Simulation summary

formula & space group & system & functional & remark & result & experiment \\
\hline
orthorhombic Pb4SSeTe2 & No. 25 & -0.8% (010) biaxial strain & PBEsol & - & theoretical Eg (direct) 0.151 eV & - \\
trigonal InCu & No. 156 & - & PBE & - & ρ_calc 7.796 g cm⁻³; average nearest-neighbour interatomic distance 2.634 angstrom; a 3.172 angstrom; c 8.719 angstrom; avg. NN distance at the Cu site (12 neighbors) 2.903 angstrom & - \\
tetragonal CeO2 & No. 136 & - & r2SCAN & without LO-TO splitting & top zone-centre optical mode 648 1/cm & CeO2 (fluorite, Fm-3m): highest zone-centre phonon 465 cm⁻¹ \\
rhombohedral ZrAl2SrO6 & No. 155 & - & vdW-DF-C09 & - & theoretical Eg (direct) 3.463 eV & - \\